First-principles data

We ran r2SCANh on Ruddlesden-Popper Ba2ZrO4 (space group I4/mmm) and found that its mean atomic volume is 16.8 Å^3/atom. When Ba2ZrO4 (I4/mmm) is measured, the volume is 17.16 Å³/atom (diffraction).
When MnVO3 (space group R-3) is calculated with r2SCAN+rVV10, the formation energy per atom is -2.44 eV atom⁻¹.
When K2AgTaS4 (space group Fddd) is calculated with GGA-PBE, the formation energy per atom is -1.05 eV atom⁻¹.
We ran r²SCAN on HgMnSnSe4 (space group P222) and found that its magnetic moment is 0.00 μB/atom.
When YNiSi2 (space group Immm) is calculated with r²SCAN, the calculated density is 5.23 g/cc, the energy above the convex hull of competing phases is 91 meV atom⁻¹, the E_coh is 5.31 eV atom⁻¹ and the DOS at the Fermi level is 0.36 per eV per atom.
We ran r²SCAN on NaCaYF6 (space group P312) and found that its mean atomic volume is 15.2 Å^3/atom.
We ran HSE on NaGdSiS4 (space group P21) and found that its magnetic moment is 0.00 μB/atom.
When TiSi5O12 (space group I222) is calculated with r²SCAN, the mean atomic volume is 13.6 Å^3/atom.
When Sr3LaP3 (space group Pm-3m) is calculated with r²SCAN, the calculated density is 3.60 g/cc, the energy above the convex hull of competing phases is 194 meV atom⁻¹, the E_coh is 4.04 eV atom⁻¹ and the DOS at the Fermi level is 0.57 per eV per atom.
We ran r2SCAN+U+rVV10 on NiThO3 (space group Pm-3m) and found that its calculated density is 10.02 g/cc and its energy above the convex hull of competing phases is 415 meV atom⁻¹.
When YMg3NiSi (space group Cmcm) is calculated with GGA-PBE, the formation energy per atom is -0.25 eV atom⁻¹.
We ran r²SCAN on Ti2CoB2 (space group P4/mbm) and found that its magnetic moment is 0.23 μB/atom.